{"compound": "AuMo2S4Br", "space_group": "Pmc21", "method": "r²SCAN+rVV10", "volume [Å³ per atom]": 21.1}
{"compound": "TlThF5", "space_group": "P21/m", "method": "r2SCAN", "volume [Å³ per atom]": 16.1}
{"compound": "triclinic K2CdGe5S12", "space_group": "P1", "method": "r²SCAN+rVV10", "volume [Å³ per atom]": 24.3}
{"compound": "orthorhombic YFe4B12", "space_group": "Immm", "system": "no spin", "method": "r2SCAN", "volume [Å³ per atom]": 10.2}
{"compound": "Li2Mg3Pb2", "space_group": "Ibam", "method": "r2SCAN", "volume [Å³ per atom]": 23.1}
{"compound": "Sm2Ru2O7", "space_group": "Fd-3m", "method": "r2SCAN", "volume [Å³ per atom]": 12.4}
{"compound": "triclinic sulfurous dichloride (SOCl2)", "space_group": "P-1", "method": "rev-vdW-DF2", "volume [Å³ per atom]": 23.9}
{"compound": "hexagonal arsenic(III) iodide (AsI3)", "space_group": "P63", "method": "r²SCAN+D4", "volume [Å³ per atom]": 41.8, "experimental value": "AsI3 (R-3): volume 40.19 Å³/atom (diffraction)"}
{"compound": "hexagonal RuRh", "space_group": "P-6m2", "method": "PBE", "volume [Å³ per atom]": 13.9}
{"compound": "orthorhombic LiNiF4", "space_group": "Cmc21", "method": "r²SCAN+U", "volume [Å³ per atom]": 11.2}
{"compound": "monoclinic Cs2(OH)Br", "space_group": "P21/m", "method": "r²SCAN+rVV10", "volume [Å³ per atom]": 29.6}
{"compound": "orthorhombic indium(I) bromide (InBr)", "space_group": "Cmcm", "method": "r2SCAN", "volume [Å³ per atom]": 32.5, "experimental value": "volume 32.67 Å³/atom (diffraction)"}